First-principles data

* Ti₄RuGe (space group #97): DFT-r2SCAN enthalpy of formation -0.42 eV per atom
* ScNi₄P₂ (space group #166): DFT-r2SCAN enthalpy of formation -0.73 eV per atom
* BaTi₂Se₅ (space group #160): DFT-r2SCAN enthalpy of formation -1.57 eV per atom
* SrAlO₂F (space group #1): DFT-r2SCAN enthalpy of formation -3.51 eV per atom
* GaTi₂SiN₅ (space group #20): DFT-r2SCAN enthalpy of formation -1.22 eV per atom
* Y₂Ti₃B₂ (space group #8): DFT-r2SCAN enthalpy of formation -0.44 eV per atom
* B2 TiCo (space group #221): DFT-r2SCAN enthalpy of formation -0.41 eV per atom; vs measured: formation enthalpy -82.6 kJ/mol (298 K, direct synthesis calorimetry)
* La₂Zn₃P₄ (space group #26): r2SCAN+rVV10 enthalpy of formation -0.97 eV per atom
* GdIn₂O₄ (space group #185): DFT-r2SCAN enthalpy of formation -2.35 eV per atom
* BaTiS₃ (space group #33): r2SCAN+rVV10 enthalpy of formation -1.94 eV per atom
* HfSi₆ (space group #63): DFT-r2SCAN enthalpy of formation -0.20 eV per atom
* Ta₃Ni₂Ga (space group #2): DFT-r2SCAN enthalpy of formation -0.33 eV per atom
* BiAuSc₂O₆ (space group #12): r2SCAN+rVV10 enthalpy of formation -2.36 eV per atom
* MgPdV₂O₆ (space group #12): r2SCAN+U enthalpy of formation -2.21 eV per atom
* Li5Fe3O8 (space group C2/m): r2SCAN+U enthalpy of formation -1.85 eV per atom
* Ga₅Ge₃ (space group #6): DFT-r2SCAN enthalpy of formation 0.04 eV per atom
* Y2NbS5 (space group P1): r2SCAN+rVV10 enthalpy of formation -1.92 eV per atom
* Pb₂S (space group #51): r2SCAN+rVV10 enthalpy of formation -0.42 eV per atom
* Mg₂ZrO₃ (space group #157): DFT-r2SCAN enthalpy of formation -2.84 eV per atom
* Zr₂W₃Mn (space group #194): DFT-r2SCAN enthalpy of formation -0.08 eV per atom
* CoAlS3 (space group Pnma): DFT-r2SCAN enthalpy of formation -0.82 eV per atom
* Sc₄Ni₂In₃Si (space group #38): DFT-r2SCAN enthalpy of formation -0.62 eV per atom
* BeAlVO₄ (space group #62): r2SCAN+U enthalpy of formation -3.00 eV per atom
* Hf3ZrCrFeAl6 (space group P3m1): DFT-r2SCAN enthalpy of formation -0.45 eV per atom
* Cs2VO(SO4)2 (space group Cc): r2SCAN+U+rVV10 enthalpy of formation -2.03 eV per atom
* Zr₉C (space group #164): DFT-r2SCAN enthalpy of formation -0.20 eV per atom
* V₃(PO₄)₂ (space group #64): DFT-HSE06 enthalpy of formation -2.50 eV per atom
* LaPd₆Si₃ (space group #51): DFT-r2SCAN enthalpy of formation -0.69 eV per atom
* TiNb2O5 (space group P-1): r2SCAN+U enthalpy of formation -2.87 eV per atom
* Be3As2 (space group Ia-3): DFT-r2SCAN enthalpy of formation -0.14 eV per atom
* NbPO₅ (space group #20): DFT-r2SCAN enthalpy of formation -2.46 eV per atom
* Cr(OH)Cl₂ (space group #15): r2SCAN+U enthalpy of formation -1.47 eV per atom